DFT results

Ba2PtNiSb2 (P-6m2) | hybrid DFT (HSE06) | volume: 29.1 Å³/atom
Al2TeS4 (C2/m) | HSE06+D3 | volume: 24.3 Å³/atom
Nb4Ir3Rh (Pmmm, No. 47) | hybrid DFT (HSE06) | volume: 15.6 Å³/atom
Pb4GeS4Se (R3m) | MACE-MPA-0 (machine-learned potential) | volume: 26.4 Å³/atom
MnFe2SiGe (Pmm2, No. 25) | DFT (PBEsol) | volume: 12.3 Å³/atom
Zr3Ru2Pt (P4/mmm, No. 123) | MACE-MPA-0 (machine-learned potential) | volume: 18.2 Å³/atom
ZrSi (Cmmm) | DFT (r2SCAN) | volume: 18.3 Å³/atom [experiment: ZrSi (Cmcm): volume 17.49 Å³/atom (diffraction)]
V (Im-3m, No. 229), +1.5% uniaxial strain along [111] | DFT (LDA) | volume: 12.6 Å³/atom [experiment: unstrained V (Im-3m): volume 13.85 Å³/atom (300 K, diffraction)]
V2TiWS8 (Pmm2, No. 25) | HSE06+D3(BJ) | volume: 16.8 Å³/atom
TaNb3W2Mo6 (Immm, No. 71), at 3 GPa | DFT (r2SCAN) | volume: 16.2 Å³/atom
CeY3Rh4P4 (C2, No. 5), +1% biaxial strain in the (001) plane | DFT (r2SCAN) | volume: 18.8 Å³/atom
HgAsP (R3m, No. 160) | DFT (LDA) | volume: 22.1 Å³/atom